Simulation summary

At the SevenNet-0+D3(BJ) (machine-learned potential) level, trigonal SnSSe (P3m1) ((0001) in-plane biaxial strain of +1.6%) shows an average volume per atom of 24 Å^3/atom.
At the WC level, rhombohedral Li2ZrMoO6 (R3) shows a calculated band gap of 2.6 eV.
According to EDIP (force field), R8 Si (at p = 5 GPa) has a lowest Γ-point phonon frequency excluding acoustic modes (imaginary reported as negative) of -71.54 cm^-1.
According to rev-vdW-DF2, PbSnO2 (P4mm) (+3.6% biaxial strain in the (001) plane) has an average volume per atom of 19 Å^3/atom.
According to SevenNet-0 (machine-learned potential), La3YO6 (Pm) (-0.5% biaxial strain in the (001) plane) has an average volume per atom of 16 Å^3/atom.
At the rigid-ion Morse (force field) level, trigonal ordered Mg0.5Zn0.5O (P3m1) shows an E − E(Cmmm, form 1) of -26.16 meV per atom.
At the PBE level, V2NbTa2C5 (Imm2) shows a calculated band gap of 0.0 eV.
At the PBEsol level, δ-ZrH2 (Fm-3m) (remark: doubtful: the cell is unstable against strain in DFT) shows a c11 of 94.75 GPa, a c12 of 167.0 GPa and a c44 of -33.34 GPa.
According to GFN1-xTB (tight binding), hexagonal NbWS2Se2 (P-6m2) ((0001) in-plane biaxial strain of +1%) has a calculated band gap of 0.0 eV.
At the PBEsol level, Ca2AgSn (Amm2) (-1.2% biaxial strain in the (100) plane) shows a strain energy of 2.202 meV per atom and an average in-plane stress (tensile positive) of -0.889 GPa.
At the LDA (VWN) level, alpha-Ti (P6_3/mmc) ((0001) in-plane biaxial strain of +1.6%) shows a mean density of states in a window of roughly ±0.2 eV centred on EF of 1.107 states/eV per atom.
At the PBE level, tetragonal Pb2CdF6 (I4/mmm) shows a lowest Γ-point phonon frequency excluding acoustic modes (imaginary reported as negative) of -68.09 cm^-1, an average electronic part of the relative permittivity of 3.307, a static refractive index n(0) averaged over directions of 1.818 and a signed birefringence (nε − nω) of -0.005. Experiment gives Pb2CdF6 (alloy, Fm-3m) a refractive index of 1.7049 (at 632.8 nm, 293 K, prism refractometer).
At the PET-OMAD-S (machine-learned potential) level, monoclinic ordered IrPtGe0.5Si1.5 (Pm) shows a G_VRH of 75.88 GPa, a Young's modulus (Voigt–Reuss–Hill average) of 201.6 GPa, a ν (Hill average) of 0.328, a vL (polycrystal) of 4.766 km/s, an isotropic aggregate VS of 2.410 km/s and a θD from the mean sound velocity of 327.6 K.
At the B3PW91 level, monoclinic PbSiI6 (C2) shows a calculated band gap of 1.6 eV.
At the HSE06@PBE level, orthorhombic SiO2 (Pccn) ((100) in-plane biaxial strain of +2%) shows a calculated lowest direct band-gap energy E_dir of 7.409 eV. Experiment gives unstrained SiO2 (P42/mnm) an optical gap of 8.75 eV (single crystal, 290 K, optical absorption threshold).
According to PBE, rhombohedral PbSnSe2 (R-3m) has a G_VRH of 28.45 GPa, a Young's modulus (Voigt–Reuss–Hill average) of 71.02 GPa, a c11 of 82.55 GPa, a c12 of 23.07 GPa, a c13 of 35.04 GPa and a c33 of 71.65 GPa.